First-principles data

We ran PBE+D3(BJ) on a sheet of tetragonal FeS [P4/nmm] (1-layer) and found that its enthalpy of formation is -0.5 eV per atom.

We ran DFT (PBE) on hexagonal Mn₃Pd₃SiGe₂ [P6̄2m] and found that its magnetization M is 1.0 μ_B/atom.

In experiments on bulk RuAl2 (Fddd), the band gap is 0.3 eV (polycrystal, 95% dense, Arrhenius fit of resistivity above 500 K). We ran DFT (PBEsol) on the (110) surface of RuAl2 [I4/mmm] (17.8 Å film) and found that its calculated band gap is 0.0 eV.

We ran MACE-MPA-0 (machine-learned potential) on the (110) facet of tetragonal FeCoO₂ [P4/mmm] (d_slab = 4.2 Å) (remark: not the ground state) and found that its surface formation energy is 0.7 J/m^2.

We ran DFT (r2SCAN) on the (001) facet of anticotunnite Cs₂Se (d_slab = 16.0 Å) and found that its E_vac − E_VBM is 2.9 eV.

When a (010) film of HfZrSi2 (about 11 Å thick (on the ordered crystal's own axes)) is calculated with DFT (r2SCAN), the calculated band gap is 0.0 eV.

We ran PET-MAD-S 1.6 (machine-learned potential) on Cd3SSeTe [Cm] (remark: without LO-TO splitting) and found that its highest phonon wavenumber at q = 0 (without LO–TO splitting) is 260 1/cm.

We ran DFT (PBEsol) on the (111) surface of fluorite-type PtAl2 [Fm-3m] (10.2 Å film) and found that its D(E) averaged from about 0.2 eV below to about 0.2 eV above EF is 0.385 states/eV per atom.

We ran PBE+D3(BJ) on a sheet of monoclinic VSnS₃Se [Cm] (1-layer) and found that its enthalpy of formation is -0.5 eV per atom.

We ran DFT-LDA on v_La× in trigonal LaYO₃ [P3m1] (30-atom supercell) and found that its total spin magnetic moment of the cell is 2.999 μ_B and its largest on-site spin moment is 0.234 μ_B.

We ran rev-vdW-DF2 on a sheet of monoclinic CdFeCl₄ [C2/m] (1-layer) and found that its enthalpy of formation is -0.9 eV per atom.

We ran DFT-LDA on Y2BiO2 [I4/mmm] and found that its D(E) averaged from about 0.2 eV below to about 0.2 eV above EF is 0.118 states/eV per atom.

We ran DFT (r2SCAN) on the (001) facet of orthorhombic Fe₂CoNi [Cmcm] (d_slab = 8.1 Å) (remark: doubtful: it includes the strain energy of another functional's geometry) and found that its surface formation energy is 2.2 J/m^2.

Measurements on Mn2V2O7 (alpha, triclinic, P-1) find an ordered moment of 5.19 μB (single crystal, for Mn, 4 K, single-crystal neutron diffraction refinement). When β-Mn₂V₂O₇ is calculated with DFT (PBE), the largest on-site spin moment is 3.838 μ_B.

When the (100) facet of rutile-type CrO₂ (d_slab = 4.4 Å) is calculated with PET-OMat-S (machine-learned potential), the surface formation energy is 1.2 J/m^2.

When trigonal ordered CoTa₁.₅Nb₁.₅S₆ [P321] is calculated with DFT (PBE), the D(E) averaged from about 0.4 eV below to about 0.4 eV above EF is 0.476 states/eV per atom.

When the (110) facet of Heusler MnCo₂Si (d_slab = 7.9 Å) is calculated with DFT (PBEsol), the workfunction is 4.9 eV.

When the (11-20) surface of CuNbO3 [R-3c] (10.3 Å film) is calculated with AM05, the E_vac − E_VBM is 5.5 eV.

We ran PET-OMAD-S (machine-learned potential) on hexagonal ZrMo₂N₃ [P6₃22] and found that its enthalpy of formation is -0.9 eV per atom.

We ran DFT-LDA on monoclinic NbMoS₄ [C2/m] (remark: doubtful: it includes the strain energy of another functional's geometry) and found that its enthalpy of formation is -1.1 eV per atom.

In the lab, bulk LaRhSi3 (I4mm) shows a band gap of 0 eV (a metal, no gap). When the (100) facet of tetragonal LaRhSi₃ [I4mm] (d_slab = 4.2 Å) is calculated with optB88-vdW, the calculated band gap is 0.0 eV.

When hcp Ag [P6₃/mmc] is calculated with PBE+SOC, the D(E) averaged from about 0.2 eV below to about 0.2 eV above EF is 0.289 states/eV per atom.

As measured, bulk SnO2 (rutile, P42/mnm) has a band gap of 3.7 eV (0 K). We ran DFT (PBE) on the (001) facet of cubic SnO₂ [Pa3̄] (d_slab = 5.2 Å) and found that its calculated band gap is 1.0 eV.

We ran PET-OMat-S (machine-learned potential) on the (0001) surface of C40 NbSi2 [P6422] (11.0 Å film) and found that its surface formation energy is 1.9 J/m^2.